DFT results

A sheet of PbI2 was studied in PET-OMat-S (machine-learned potential), where its average in-plane Young's modulus of the sheet equals 13.15 N/m.

cubic mercuric arsenide (Hg<sub>3</sub>As<sub>2</sub>) (Pn-3m) was studied in PET-MAD-S 1.6 (machine-learned potential), where its G<sub>VRH</sub> equals 6.92 GPa, its E<sub>Hill</sub> equals 19.85 GPa, its single-crystal elastic constant C11 equals 56.52 GPa, its single-crystal elastic constant C12 equals 46.19 GPa and its single-crystal elastic constant C44 equals 8.42 GPa.

trigonal cesium platinum palladium carbide (Cs<sub>4</sub>PtPdC<sub>4</sub>) (P-3m1) was studied in DFT-PBEsol, where its m<sub>e</sub>* equals 0.39 m_0.

tetragonal titanium niobium nitride (TiNbN<sub>2</sub>) (P4/mmm) was studied in DFT-r2SCAN, where its mean density of states in a window of roughly ±0.2 eV centred on E<sub>F</sub> equals 0.439 states/eV per atom and its ⟨v<sub>F</sub>⟩ equals 8.278 10⁵ m/s.

monoclinic tantalum niobium telluride (TaNbTe<sub>5</sub>) (Pm) was studied in DFT-r2SCAN (remark: doubtful: it includes the strain energy of another functional's geometry), where its formation energy from the elements equals -0.06 eV per atom.

orthorhombic europium palladium antimonide (EuPdSb) (Pnma) was studied in PBE+U, where its largest atomic spin magnetic moment equals 6.720 Bohr magnetons.

Within HSE06@PBE, rhombohedral rubidium yttrium sulfide (RbYS<sub>2</sub>) (R-3m) (+2% (11-20) biaxial strain) is found to have a calculated smallest direct gap of 4.073 eV.

Within DFT-r2SCAN, HfMoN2 (P-6m2) (+1.6% uniaxial strain along [1-100]) is found to have a mean density of states in a window of roughly ±0.2 eV centred on E<sub>F</sub> of 0.412 states/eV per atom.

Within DFT (LDA), tetragonal Ag<sub>2</sub>AsAuS<sub>4</sub> (P-42m) is found to have a calculated E<sub>g</sub> of 0.00 eV.

Within PET-OMat-S (machine-learned potential), Pt2GaBi (Pmmn) (-3% biaxial strain in the (001) plane, other dimensions held) is found to have a strain energy E<sub>s</sub> of 35.68 meV/atom and a ⟨σ<sub>∥</sub>⟩ (tension positive) of -10.10 GPa.

Within DFT (LDA), ferroelectric orthorhombic hafnium dioxide is found to have a volume of 10.6 Å³/atom. In experiments on HfO2 (P21/c), the volume is 11.53 Å³/atom (diffraction).

hexagonal thallium monoselenide (TlSe) (P6<sub>3</sub>/mmc) ((0001) biaxial strain, ε<sub>∥</sub> = +1%, ε<sub>⊥</sub> = 0) was studied in DFT-r2SCAN, where its calculated E<sub>g</sub> equals 0.00 eV. As measured, unstrained TlSe (tetragonal, I4/mcm) has a band gap of 0.75 eV.

trigonal magnesium cadmium zinc sulfide (MgCd<sub>3</sub>Zn<sub>2</sub>S<sub>6</sub>) (P3m1) (-2% (0001) biaxial strain) was studied in DFT-PBE, where its a equals 3.963 angstrom, its c equals 20.25 angstrom, its density ρ equals 4.128 g/cm3, its average nearest-neighbor distance equals 2.422 angstrom, its min. Zn–1NN distance equals 2.343 angstrom and its d<sub>max</sub> from Zn to its first coordination shell equals 2.405 angstrom.

Within WC, tetragonal copper indium selenide (CuInSe<sub>2</sub>) (P-4m2) (+2% (001) biaxial strain) is found to have a volume of 24.4 Å³/atom. In the lab, unstrained CuInSe2 (I-42d) shows a volume of 24.29 Å³/atom (diffraction).

A15 Nb3Sn (Pm-3n) was studied in PET-OMat-S (machine-learned potential), where its formation energy from the elements equals -0.18 eV per atom. Experimentally, NbSn0.3333 (alloy, Pm-3n) has a formation enthalpy of -21.59 kJ/mol, or -0.1678 eV/atom (298 K, Knudsen effusion mass spectrometry at high temperature).

Within mBJ, monoclinic P<sub>2</sub>Pb<sub>2</sub>S<sub>7</sub> (C2) (uniaxial [001] strain of -1%) (remark: doubtful) is found to have a m<sub>e</sub>* of 0.82 m_0.

rhombohedral AsClGaIn (R3m) was studied in optB88-vdW, where its formation energy from the elements equals -0.47 eV per atom.

Within WC, regular Heusler CoFe<sub>2</sub>Ga is found to have a total magnetic moment per atom of 1.49 μ_B/atom. Measurements on it find a saturation moment per atom of 1.27 μB (L2_1).

Within PET-OMat-S (machine-learned potential), rhombohedral indium gallium scandium nitride (In<sub>3</sub>GaScN<sub>5</sub>) (R3m) is found to have a single-crystal elastic constant C44 of 46.60 GPa, a Poisson's ratio ν<sub>H</sub> in the Hill approximation of 0.311, a longitudinal sound velocity v<sub>l</sub> (polycrystalline) of 5.863 km/s, a v<sub>t</sub> (polycrystal) of 3.069 km/s and a Debye temperature (elastic) of 414.8 K.

Within DFT-PBEsol, delafossite silver indium oxide (-1.2% (10-10) biaxial strain) is found to have a strain energy E<sub>s</sub> of 3.459 meV/atom and a ⟨σ<sub>∥</sub>⟩ (tension positive) of -3.209 GPa.

Al5InN6 (P31m) was studied in PET-OMAD-S (machine-learned potential), where its lowest zone-centre optic mode frequency (negative when imaginary) equals 165.9 cm^-1.

tetragonal lead titanium oxide (+0.8% (001) biaxial strain) was studied in DFT-PBEsol, where its strain energy E<sub>s</sub> equals 0.866 meV/atom and its ⟨σ<sub>∥</sub>⟩ (tension positive) equals 1.314 GPa.

A freestanding sheet of tin titanium oxide (SnTiO<sub>3</sub>) (constrained to the SnHfO<sub>3</sub> lattice) was studied in SCAN, where its conduction band minimum below the vacuum level equals 3.46 eV.

Within DFT-r2SCAN, hexagonal intermetallic YAgMg (P-62m) (constrained to the YAgGe lattice) is found to have a B<sub>0</sub> of 90 GPa.